1. CaHfN2 in R-3m: DFT (r2SCAN) lowest zone-centre optic mode frequency (negative when imaginary) 133.3 cm-1
2. RbZnSb in P-6m2, hexagonal: hybrid DFT (HSE06) computed minimum vertical band gap 1.214 eV
3. Pt4Mg3In5 in P-43m, cubic: DFT (r2SCAN) highest Γ-point phonon frequency of the simulation cell 236.3 cm-1
4. NbSi4C5 in I-4, tetragonal: GFN1-xTB (tight binding) lowest zone-centre optic mode frequency (negative when imaginary) 178.4 cm-1
5. Ti3Co2Cu in P4/mmm, tetragonal: PET-OMat-S (machine-learned potential) lowest zone-centre optic mode frequency (negative when imaginary) 84.31 cm-1
6. AgCu2AsO4 in I-42m: hybrid DFT (HSE06) (remark: doubtful: it relaxed to a cell whose proportions differ from the given one's by over 8%) computed band-gap energy 0.5 eV
7. magnesium germanium nitride (MgGeN2) in R-3m, rhombohedral, under biaxial strain of -3% in the (10-10) plane, other dimensions fixed: DFT (PBEsol) computed minimum vertical band gap 3.201 eV [expt.: MgGeN2 (Pna21): band gap = 4.28 eV (film, optical transmittance)]
8. Ge4AsP3 in I4mm: vdW-DF3-opt1 mean density of states in a window of roughly ±0.2 eV centred on E_F 0.241 states/eV per atom
9. ZnMg3S3Se in R3m, rhombohedral, at the lattice parameters of CdMg3S3Se: revM06 computed band-gap energy 4.6 eV
10. Ca2Pd2Ru2SiGe3 in C2, monoclinic: DFT (PBEsol) mean density of states in a window of roughly ±0.4 eV centred on E_F 0.409 states/eV per atom, G_VRH 63.65 GPa, Young's modulus (Voigt–Reuss–Hill average) 161.6 GPa, highest Γ-point phonon frequency of the simulation cell 354.9 cm-1, enthalpy of mixing ΔH_mix from the I-4m2 end members CaPdRuGe2 and CaPdRuSi2 -1.492 meV/atom, Poisson's ratio (Hill) 0.269
11. InB2P2Sb in P3m1: hybrid DFT (HSE06) C44 60.48 GPa, Poisson's ratio (Hill) 0.221, empirical Vickers hardness estimate 10.15 GPa, longitudinal wave velocity of the polycrystalline aggregate 6.189 km s⁻¹, S-wave velocity of the polycrystalline material 3.705 km s⁻¹, Θ_D (elastic) 464.9 K
12. Mg2LaAgF8 in I4/mmm: DFT (PBEsol) total (electronic + ionic) dielectric constant 14
13. LiTiNO in Pmmn, orthorhombic: hybrid DFT (HSE06) computed minimum vertical band gap 2.236 eV
14. CaPd2Pb in Immm, orthorhombic: DFT (r2SCAN) mean density of states in a window of roughly ±0.4 eV centred on E_F 0.458 states/eV per atom, highest Γ-point phonon frequency of the simulation cell 204.1 cm-1
15. L10 PtPd: PET-MAD-S 1.6 (machine-learned potential) V/N 15 Å3/atom
16. Al2GaB2P5 in Cm, monoclinic, uniaxial strain ε = +1.5% along [010]: DFT (PBEsol) elastic strain energy 1.957 meV/atom, axial stress under uniaxial loading (tensile positive) 2.519 GPa
17. CsRbCl2 in P4/mmm: DFT (LDA) effective mass of electrons 0.33 m₀
18. ScAl2Si2 in P-3m1: AM05 mean density of states in a window of roughly ±0.2 eV centred on E_F 0.359 states/eV per atom
19. Sc3C2 in R-3m, on the lattice of Sc3N2: HISS mean density of states in a window of roughly ±0.2 eV centred on E_F 0.238 states/eV per atom
20. HfZr2Rh6Ga3 in Immm, orthorhombic, at 5 gigapascals: DFT (PBEsol) (remark: without LO-TO splitting) highest Γ-point phonon frequency 236 cm-1
21. CoPt2Si6 in P-3m1: DFT (PBEsol) lowest zone-centre optic mode frequency (negative when imaginary) 48.41 cm-1, phonon-induced electrical resistivity parallel to the basal plane at 300 K 12.20 uOhm cm, ρ_ph(300 K) along c 17.36 uOhm cm, electron-phonon coupling constant λ 0.271, electronic MFP λ_e (T = 300 K) 15.02 nm
22. HfNbTi2C4 in Pmm2, orthorhombic: DFT (LDA) mean density of states in a window of roughly ±0.2 eV centred on E_F 0.253 states/eV per atom
23. Ga4N3P in P3m1, trigonal: DFT (PBEsol) lowest zone-centre optic mode frequency (negative when imaginary) 69.66 cm-1
24. MgMn2P2 in P-3m1: HSEsol (remark: doubtful) V/N 19 Å3/atom